Computed values

tetragonal MgZn4S3Se2 (I-4m2) by r2SCAN → computed band-gap energy 2.56 eV
tetragonal Ni5GaP (P4/mmm), using the Pd5GaP cell parameters by HSEsol → computed band-gap energy 0.00 eV
monoclinic Fe3Co2Ni7 (C2), (001) biaxial strain, ε = +1% by HSE06 → computed band-gap energy 0.00 eV
trigonal LaScO3 (P3m1), using the LaYO3 cell parameters by HSE06 → computed band-gap energy 4.96 eV [expt.: unstrained LaScO3 (Pnma): band gap = 6.0 eV (onset of optical conductivity)]
tetragonal Ta5Cr4Mo (P4/mmm) by r2SCAN → computed band-gap energy 0.00 eV
tetragonal CrCoPt6 (P4mm), (001) biaxial strain, ε = -1% by HSEsol → computed band-gap energy 0.00 eV
tetragonal Hf2Si (I4/mcm) by MN12-SX → computed band-gap energy 0.00 eV
BaCu2InSe3S (Cm), -1.5% uniaxial strain along [010] by PBEsol → computed band-gap energy 0.00 eV